Calculations on AlSbP2Cl2 (space group P2/m) with SevenNet-l3i5 (machine-learned potential) (remark: doubtful: it relaxed to a cell whose proportions differ from the given one's by over 8%) yield a modulus of rigidity (Hill average) of 11.11 GPa and a Young's modulus (Voigt–Reuss–Hill average) of 30.80 GPa.
Calculations on wurtzite InN with PBEsol yield a modulus of rigidity (Hill average) of 53.68 GPa, a Young's modulus (Voigt–Reuss–Hill average) of 142.2 GPa, an elastic stiffness constant C<sub>11</sub> of 213.8 GPa, an elastic stiffness constant C<sub>12</sub> of 106.6 GPa, an elastic stiffness constant C<sub>13</sub> of 88.07 GPa and an elastic stiffness constant C<sub>33</sub> of 222.3 GPa. As measured, it has a C12 of 104 GPa (wurtzite, 300 K). As measured, InN (P63mc) has a C11 of 225 GPa (film, grazing-incidence inelastic x-ray scattering), a C13 of 108 GPa (film, grazing-incidence inelastic x-ray scattering) and a C33 of 265 GPa (film, grazing-incidence inelastic x-ray scattering).
Calculations on LuSc4N5 (space group I4/m) with PET-OMat-S (machine-learned potential) yield a modulus of rigidity (Hill average) of 147.6 GPa, a Young's modulus (Voigt–Reuss–Hill average) of 350.9 GPa, an elastic stiffness constant C<sub>11</sub> of 378.6 GPa, an elastic stiffness constant C<sub>12</sub> of 91.19 GPa, an elastic stiffness constant C<sub>13</sub> of 95.10 GPa and an elastic stiffness constant C<sub>33</sub> of 371.4 GPa.
With PET-MAD-S 1.6 (machine-learned potential), we obtain for Ga<sub>7</sub>PAs<sub>6</sub> (space group R3, #146) a modulus of rigidity (Hill average) of 41.22 GPa, a Young's modulus (Voigt–Reuss–Hill average) of 102.0 GPa, an elastic stiffness constant C<sub>11</sub> of 126.8 GPa, an elastic stiffness constant C<sub>12</sub> of 37.45 GPa, an elastic stiffness constant C<sub>13</sub> of 29.39 GPa and an elastic stiffness constant C<sub>33</sub> of 135.2 GPa.
With PBEsol, we obtain for wurtzite AlN a modulus of rigidity (Hill average) of 120.3 GPa, a Young's modulus (Voigt–Reuss–Hill average) of 300.8 GPa, an elastic stiffness constant C<sub>11</sub> of 380.6 GPa, an elastic stiffness constant C<sub>12</sub> of 135.9 GPa and an elastic stiffness constant C<sub>13</sub> of 106.1 GPa. As measured, it has a shear modulus of 127 GPa (ceramic, hot pressed, 1% porosity), a Young's modulus of 345 GPa (bulk value), a C11 of 410.5 GPa (single crystal, ultrasonic pulse-echo), a C12 of 148.5 GPa (single crystal, ultrasonic pulse-echo) and a C13 of 100 GPa.
Calculations on the Ti-W-Co-Al compound TiWCoAl (space group Pmmm, #47) with PET-OMat-S (machine-learned potential) yield a modulus of rigidity (Hill average) of 59.72 GPa, a Young's modulus (Voigt–Reuss–Hill average) of 160.5 GPa, a VRH Poisson's ratio of 0.344, a polycrystalline longitudinal sound velocity of 5.199 km s⁻¹, a polycrystalline transverse sound velocity of 2.537 km s⁻¹ and a Debye temperature from elastic constants of 350.3 K.
With PBEsol, we obtain for In<sub>3</sub>GaPSb<sub>3</sub> (space group Pmm2, #25) a modulus of rigidity (Hill average) of 24.52 GPa and a Young's modulus (Voigt–Reuss–Hill average) of 63.15 GPa.
Calculations on beta-Sn3N4 (space group P63/m) with PET-OMat-S (machine-learned potential) yield a modulus of rigidity (Hill average) of 27.80 GPa, a Young's modulus (Voigt–Reuss–Hill average) of 76.88 GPa, an elastic stiffness constant C<sub>11</sub> of 147.5 GPa, an elastic stiffness constant C<sub>12</sub> of 100.4 GPa, an elastic stiffness constant C<sub>13</sub> of 64.20 GPa and an elastic stiffness constant C<sub>33</sub> of 240.4 GPa. As measured, Sn3N4 (γ, spinel, Fd-3m) has a shear modulus of 64 GPa (nanoindentation).
With PET-OMat-S (machine-learned potential), we obtain for Zr<sub>2</sub>TaN<sub>3</sub> (zirconium tantalum nitride) (space group P-3m1, #164) a modulus of rigidity (Hill average) of 114.6 GPa, a Young's modulus (Voigt–Reuss–Hill average) of 300.7 GPa, an elastic stiffness constant C<sub>11</sub> of 411.2 GPa, an elastic stiffness constant C<sub>12</sub> of 175.6 GPa, an elastic stiffness constant C<sub>13</sub> of 214.4 GPa and an elastic stiffness constant C<sub>33</sub> of 363.4 GPa.
With PET-OMat-S (machine-learned potential), we obtain for PtNi<sub>3</sub>GeSi<sub>3</sub> (space group Pm, #6) a modulus of rigidity (Hill average) of 60.00 GPa and a Young's modulus (Voigt–Reuss–Hill average) of 159.7 GPa.
Calculations on the Mn-Al-Ga compound Mn<sub>2</sub>AlGa<sub>2</sub> (space group Cmmm, #65) with MACE-MPA-0 (machine-learned potential) yield a modulus of rigidity (Hill average) of 37.75 GPa, a Young's modulus (Voigt–Reuss–Hill average) of 100.7 GPa, a VRH Poisson's ratio of 0.334, a polycrystalline longitudinal sound velocity of 4.837 km s⁻¹, a polycrystalline transverse sound velocity of 2.418 km s⁻¹ and a Debye temperature from elastic constants of 333.4 K.
With rev-vdW-DF2, we obtain for 2H graphite (C) a modulus of rigidity (Hill average) of 117.5 GPa, a Young's modulus (Voigt–Reuss–Hill average) of 282.9 GPa, an energy per atom referenced to form 1 in space group R-3m of -5.71 meV per atom and a VRH Poisson's ratio of 0.204. Experimentally, it has a shear modulus of 9.7 GPa (graphite, polycrystal, 298 K, isotropic graphite, extrapolated to zero porosity), a Young's modulus of 1000 GPa (graphite, single crystal, whisker, tensile along whisker axis) and a Poisson's ratio of 0.31 (graphite, polycrystal, 298 K, isotropic graphite, extrapolated to zero porosity).
Calculations on Ti (space group Fm-3m, #225) with GFN1-xTB (tight binding) yield a modulus of rigidity (Hill average) of 60.70 GPa, a Young's modulus (Voigt–Reuss–Hill average) of 160.7 GPa, an elastic stiffness constant C<sub>11</sub> of 220.3 GPa, an elastic stiffness constant C<sub>12</sub> of 117.6 GPa and an elastic stiffness constant C<sub>44</sub> of 67.86 GPa. As measured, Ti (P63/mmc) has a shear modulus of 45 GPa and a Young's modulus of 115.7 GPa (isotropic).
With MACE-MPA-0 (machine-learned potential), we obtain for HgCdSTe (space group P-4m2, #115) a modulus of rigidity (Hill average) of 13.06 GPa, a Young's modulus (Voigt–Reuss–Hill average) of 35.14 GPa, an elastic stiffness constant C<sub>11</sub> of 60.57 GPa, an elastic stiffness constant C<sub>12</sub> of 20.25 GPa, an elastic stiffness constant C<sub>13</sub> of 32.79 GPa and an elastic stiffness constant C<sub>33</sub> of 48.31 GPa.
Calculations on YCd<sub>4</sub>PO<sub>4</sub> (space group P4/mmm, #123) with r2SCAN yield a modulus of rigidity (Hill average) of 40.08 GPa, a Young's modulus (Voigt–Reuss–Hill average) of 106.1 GPa, an elastic stiffness constant C<sub>11</sub> of 173.1 GPa, an elastic stiffness constant C<sub>12</sub> of 99.56 GPa and an elastic stiffness constant C<sub>13</sub> of 53.38 GPa.
With SevenNet-0 (machine-learned potential), we obtain for TiCrCo2Sb2 (space group R3m) a modulus of rigidity (Hill average) of 34.71 GPa, a Young's modulus (Voigt–Reuss–Hill average) of 94.20 GPa, an elastic stiffness constant C<sub>11</sub> of 146.3 GPa, an elastic stiffness constant C<sub>12</sub> of 80.98 GPa, an elastic stiffness constant C<sub>13</sub> of 91.42 GPa and an elastic stiffness constant C<sub>33</sub> of 173.2 GPa.
With PET-OMat-S (machine-learned potential), we obtain for the Ni-Fe compound NiFe<sub>2</sub> (space group I4/mmm, #139) a modulus of rigidity (Hill average) of 48.32 GPa, a Young's modulus (Voigt–Reuss–Hill average) of 131.9 GPa, a VRH Poisson's ratio of 0.364, a polycrystalline longitudinal sound velocity of 5.228 km s⁻¹, a polycrystalline transverse sound velocity of 2.414 km s⁻¹ and a Debye temperature from elastic constants of 360.0 K. Experiment gives NiFe2 (alloy, Fm-3m) a Debye temperature of 372.7 K (from elastic constants, from ultrasonic elastic constants at 298 K).
With SevenNet-0 (machine-learned potential), we obtain for the Ni-Ag compound NiAg<sub>4</sub> (space group C2/m, #12) a modulus of rigidity (Hill average) of 15.27 GPa, a Young's modulus (Voigt–Reuss–Hill average) of 43.49 GPa, an elastic stiffness constant C<sub>11</sub> of 113.7 GPa, an elastic stiffness constant C<sub>12</sub> of 85.18 GPa, an elastic stiffness constant C<sub>13</sub> of 90.89 GPa and an elastic stiffness constant C<sub>33</sub> of 100.6 GPa.
With PET-OMat-S (machine-learned potential), we obtain for Bi<sub>2</sub>RuFeO<sub>6</sub> (bismuth ruthenium iron oxide) (space group R3, #146) (remark: not the ground state) a modulus of rigidity (Hill average) of 32.93 GPa, a Young's modulus (Voigt–Reuss–Hill average) of 89.35 GPa, an elastic stiffness constant C<sub>11</sub> of 187.0 GPa, an elastic stiffness constant C<sub>12</sub> of 127.2 GPa, an elastic stiffness constant C<sub>13</sub> of 70.68 GPa and an elastic stiffness constant C<sub>33</sub> of 104.2 GPa.
With PBEsol, we obtain for GaAl<sub>2</sub>P<sub>2</sub>N (space group P3m1, #156) a modulus of rigidity (Hill average) of 50.92 GPa, a Young's modulus (Voigt–Reuss–Hill average) of 131.2 GPa, an elastic stiffness constant C<sub>11</sub> of 168.6 GPa, an elastic stiffness constant C<sub>12</sub> of 70.69 GPa, an elastic stiffness constant C<sub>13</sub> of 55.93 GPa and an elastic stiffness constant C<sub>33</sub> of 231.2 GPa.
With PET-OMAD-S (machine-learned potential), we obtain for In3AlGa2As6 (space group P31m) a modulus of rigidity (Hill average) of 29.35 GPa, a Young's modulus (Voigt–Reuss–Hill average) of 75.57 GPa, an elastic stiffness constant C<sub>11</sub> of 99.57 GPa, an elastic stiffness constant C<sub>12</sub> of 44.26 GPa, an elastic stiffness constant C<sub>13</sub> of 31.23 GPa and an elastic stiffness constant C<sub>33</sub> of 121.1 GPa.
With SevenNet-l3i5 (machine-learned potential), we obtain for ordered Mg<sub>0.4</sub>Zn<sub>0.6</sub>O (space group Cm, #8) a modulus of rigidity (Hill average) of 41.29 GPa and a Young's modulus (Voigt–Reuss–Hill average) of 111.5 GPa.
With PET-OMAD-S (machine-learned potential), we obtain for BeHg<sub>3</sub>S<sub>3</sub>Se (space group R3m, #160) a modulus of rigidity (Hill average) of 14.67 GPa, a Young's modulus (Voigt–Reuss–Hill average) of 40.62 GPa, an elastic stiffness constant C<sub>11</sub> of 68.65 GPa, an elastic stiffness constant C<sub>12</sub> of 45.28 GPa, an elastic stiffness constant C<sub>13</sub> of 48.37 GPa and an elastic stiffness constant C<sub>33</sub> of 127.4 GPa.
With PET-OMat-S (machine-learned potential), we obtain for the Pt-Au-Sn compound PtAuSn<sub>2</sub> (space group P-3m1, #164) a modulus of rigidity (Hill average) of 21.27 GPa, a Young's modulus (Voigt–Reuss–Hill average) of 59.18 GPa, an elastic stiffness constant C<sub>11</sub> of 107.5 GPa, an elastic stiffness constant C<sub>12</sub> of 77.63 GPa, an elastic stiffness constant C<sub>13</sub> of 74.19 GPa and an elastic stiffness constant C<sub>33</sub> of 158.8 GPa.
Calculations on Ti<sub>3</sub>GeO<sub>8</sub> (space group P2/m, #10) with MACE-MPA-0 (machine-learned potential) yield a modulus of rigidity (Hill average) of 104.5 GPa, a Young's modulus (Voigt–Reuss–Hill average) of 265.7 GPa, a VRH Poisson's ratio of 0.272, a polycrystalline longitudinal sound velocity of 8.548 km s⁻¹, a polycrystalline transverse sound velocity of 4.785 km s⁻¹ and a Debye temperature from elastic constants of 725.5 K.
With PET-OMat-S (machine-learned potential), we obtain for In8N5P3 (space group P3m1) a modulus of rigidity (Hill average) of 35.97 GPa, a Young's modulus (Voigt–Reuss–Hill average) of 94.47 GPa, an elastic stiffness constant C<sub>11</sub> of 131.0 GPa, an elastic stiffness constant C<sub>12</sub> of 55.93 GPa, an elastic stiffness constant C<sub>13</sub> of 58.94 GPa and an elastic stiffness constant C<sub>33</sub> of 150.8 GPa.
With PET-OMat-S (machine-learned potential), we obtain for the Fe-Mn-Pd-Ni compound Fe<sub>2</sub>MnPd<sub>3</sub>Ni<sub>2</sub> (space group Amm2, #38) (remark: not the ground state) a modulus of rigidity (Hill average) of 61.34 GPa, a Young's modulus (Voigt–Reuss–Hill average) of 162.8 GPa, a VRH Poisson's ratio of 0.327, a polycrystalline longitudinal sound velocity of 5.050 km s⁻¹, a polycrystalline transverse sound velocity of 2.561 km s⁻¹ and a Debye temperature from elastic constants of 359.9 K.
Calculations on Cu<sub>2</sub>InAlS<sub>4</sub> (copper indium aluminum sulfide) (space group P-3m1, #164) with MACE-MPA-0 (machine-learned potential) yield a modulus of rigidity (Hill average) of 15.17 GPa, a Young's modulus (Voigt–Reuss–Hill average) of 42.10 GPa, an elastic stiffness constant C<sub>11</sub> of 77.00 GPa, an elastic stiffness constant C<sub>12</sub> of 37.55 GPa, an elastic stiffness constant C<sub>13</sub> of 42.38 GPa and an elastic stiffness constant C<sub>33</sub> of 223.9 GPa.
With r²SCAN+rVV10, we obtain for Sn (space group Pm-3m, #221) a modulus of rigidity (Hill average) of 18.71 GPa, a Young's modulus (Voigt–Reuss–Hill average) of 50.59 GPa, an elastic stiffness constant C<sub>11</sub> of 140.5 GPa, an elastic stiffness constant C<sub>12</sub> of 15.26 GPa, an elastic stiffness constant C<sub>44</sub> of 5.70 GPa and a VRH Poisson's ratio of 0.352. As measured, Sn (I41/amd) has a shear modulus of 20.8 GPa (polycrystal, rolled). As measured, Sn (beta (white tin), I41/amd) has a Poisson's ratio of 0.33. As measured, Sn (β, I41/amd) has a Young's modulus of 50 GPa (298 K).
Calculations on the Fe-Co-Ni compound Fe<sub>2</sub>Co<sub>3</sub>Ni<sub>2</sub> (space group I4mm, #107) with PET-OMat-S (machine-learned potential) yield a modulus of rigidity (Hill average) of 64.03 GPa, a Young's modulus (Voigt–Reuss–Hill average) of 170.6 GPa, an elastic stiffness constant C<sub>11</sub> of 311.9 GPa, an elastic stiffness constant C<sub>12</sub> of 59.38 GPa, an elastic stiffness constant C<sub>13</sub> of 133.2 GPa and an elastic stiffness constant C<sub>33</sub> of 253.1 GPa.
With PET-OMat-S (machine-learned potential), we obtain for zinc-blende AlAs (space group F-43m) a modulus of rigidity (Hill average) of 39.91 GPa, a Young's modulus (Voigt–Reuss–Hill average) of 99.87 GPa, an elastic stiffness constant C<sub>11</sub> of 103.6 GPa, an elastic stiffness constant C<sub>12</sub> of 48.52 GPa and an elastic stiffness constant C<sub>44</sub> of 51.21 GPa. In the lab, it shows a shear modulus of 44 GPa, a Young's modulus of 116 GPa, a C11 of 119.9 GPa (zincblende), a C12 of 57.2 GPa (zinc blende, 300 K) and a C44 of 59.9 GPa (zinc blende, 77 K).
With rVV10, we obtain for α-SnSe (space group Pnma) a modulus of rigidity (Hill average) of 15.58 GPa, a Young's modulus (Voigt–Reuss–Hill average) of 39.75 GPa and a VRH Poisson's ratio of 0.276. In the lab, it shows a shear modulus of 16 GPa (α), a Young's modulus of 39 GPa (α) and a Poisson's ratio of 0.22 (α).